Simulation summary

compound & symmetry & system & theory & result & experiment \\
\hline
AlGa$_{5}$Te$_{3}$Se$_{3}$ & - & isolated sheet & GGA-PBE & highest Γ-point phonon frequency of the simulation cell 369.4 cm^-1 & - \\
LiSr$_{2}$CoN$_{2}$ & P4$_{2}$/mnm, No. 136 & neutral vacant cobalt site, 24-atom simulation cell, with respect to the elemental phases & GGA-PBE & E$_{form}$ 2.5 eV & - \\
Hf$_{2}$SiAs$_{3}$ & P-4m2, No. 115 & zirconium-on-hafnium substitution, Zr doping level: 25% & LDA & electronic DOS in a window of about ±0.4 eV centered on the Fermi energy 0.302 states/eV per atom & - \\
ordered Ge$_{0.5}$Si$_{0.5}$O$_{2}$ & Cmmm, No. 65 & neutral interstitial fluorine atom, 24-atom simulation cell, with respect to the elemental phases & SevenNet-0 (machine-learned potential) & E$_{form}$ 2.8 eV & - \\
Sn4Se5S3 & Cm & sheet, 1 layer & MACE-MPA-0+D3(BJ) (machine-learned potential) & enthalpy of formation -0.4 eV per atom & - \\
B2 KCl & - & - & GGA-PBEsol & cell volume per atom 26 Å^3/atom & KCl (Fm-3m): volume 30.94 Å³/atom (diffraction) \\
BaPtSi3 & I4mm & neutral Pt vacancy, 25-atom cell & r²SCAN & mean radial shift ⟨Δr⟩ of the defect's first neighbours (negative if inward) 0.225 Å; max. displacement of host atoms 0.384 Å & - \\
CsLaNF & R3m & - & PET-MAD-S 1.6+D3(BJ) (machine-learned potential) & cell volume per atom 22 Å^3/atom & - \\